Pb2BiTaO6 in Amm2, orthorhombic, +0.8% biaxial strain parallel to (001)
functional: PBE
harmonic average of the effective mass of holes over crystal directions: 0.640 mₑ
strain energy: 0.784 meV per atom
half-trace of the in-plane stress tensor (compression negative): 0.861 GPa

Mg2CdWTe6 in Imm2, orthorhombic
functional: LDA
theoretical energy gap: 0.00 eV

LiHfZr2 in Pmm2, orthorhombic, at 1.5 GPa
functional: PBE
D(E) averaged from about 0.2 eV below to about 0.2 eV above EF: 1.183 states/eV per atom

SrPCl in I4mm, tetragonal
functional: PBEsol
volume per atom: 28.4 Å³/atom

HfSi3O8 in P3
functional: RPBE
remark: doubtful: it includes the strain energy of another functional's geometry
ΔEf: -2.63 eV/atom

AlBN2 in Pmm2, orthorhombic
functional: HSE06@PBE
theoretical energy gap: 4.36 eV

CdZnO2 in P3m1, trigonal, +4.5% biaxial strain parallel to (0001)
functional: PBE+D4
frequency of the lowest Γ-point optical mode (negative values denote imaginary frequencies): 72.22 cm^-1

NiAgCu2 in P2/m, monoclinic
functional: PET-OMat-S (machine-learned potential)
remark: without LO-TO splitting
maximum zone-center phonon frequency (no LO-TO splitting): 257 cm^-1

AgCu5Sn6 in P-3m1, trigonal
functional: r2SCAN
density ρ: 8.127 g/cm³
avg. NN distance rNN: 2.617 Å
cell length a: 4.172 Å
c: 15.42 Å
mean Ag-site bond distance (CN = 8): 2.821 Å

Li2HfTeO6 in R3, rhombohedral
functional: PBEsol
ΔEf: -2.17 eV/atom

Sb2S3 in R-3m
functional: PBE+D3(BJ)
G_Hill: 25.52 GPa
modulus of elasticity (Hill average): 62.75 GPa
elastic stiffness constant C11: 101.4 GPa
elastic stiffness constant C12: 28.48 GPa
elastic stiffness constant C13: 20.65 GPa

CoFe in Cmmm
functional: r2SCAN
D(E) averaged from about 0.2 eV below to about 0.2 eV above EF: 0.493 states/eV per atom
mean Fermi speed: 5.807 10⁵ m/s
near-EF spin polarization: -47.50 %
largest local spin magnetic moment μ_spin: 2.826 μB
experiment: Fe0.5Co0.5 (alloy): ordered moment = 2.9 μB (for Fe, neutron diffraction)

PbSn2SSe2 in P3m1
functional: r2SCAN+rVV10
ΔEf: -0.53 eV/atom

Mo6TlTe8 in R-3, rhombohedral
functional: PET-OMat-S (machine-learned potential)
ΔEf: -0.24 eV/atom

siderite (FeCO3), +2% biaxial strain in (11-20), no Poisson relaxation
functional: PBEsol
theoretical energy gap: 0.00 eV

P5Br2 in R-3m, rhombohedral
functional: PBE+D3(BJ)
density ρ: 3.927 g/cm³
avg. NN distance rNN: 2.479 Å
cell length a: 3.370 Å
c: 40.59 Å
mean Br-site bond distance (CN = 3): 2.749 Å

BaZrSi2O7 in Imma
functional: SevenNet-l3i5+D3(BJ) (machine-learned potential)
G_Hill: 95.40 GPa
modulus of elasticity (Hill average): 249.9 GPa

AlTaO4 in C2/m, monoclinic
functional: PBEsol
shortest distance between aluminum and a neighbouring atom: 1.820 Å

GeSb2Te4 in R-3m, rhombohedral
functional: r2SCAN
remark: doubtful
D(E) averaged from about 0.2 eV below to about 0.2 eV above EF: 0.312 states/eV per atom

quartz (SiO2) in P3221, trigonal, uniaxially strained by +1.2% along [0001]
functional: non-SCC DFTB (tight binding)
volume per atom: 12.4 Å³/atom
experiment: unstrained SiO2 (P3121): volume = 12.58 Å³/atom (diffraction)

Cd5HgSe3Te3 in Cm, monoclinic, uniaxially strained by +0.5% along [100]
functional: LDA
strain energy: 0.079 meV per atom
applied uniaxial stress (σ > 0 for tension): 0.187 GPa

Ti3C2Ta in P63/mmc, hexagonal
functional: r2SCAN
theoretical energy gap: 0.00 eV

CdNiGe2O4 in Cm, monoclinic
functional: rev-vdW-DF2
magnetization M: 0.19 μB per atom

NaYPd10 in P6/mmm, hexagonal, uniaxially strained by -0.8% along [0001]
functional: PBE
D(E) averaged from about 0.4 eV below to about 0.4 eV above EF: 0.813 states/eV per atom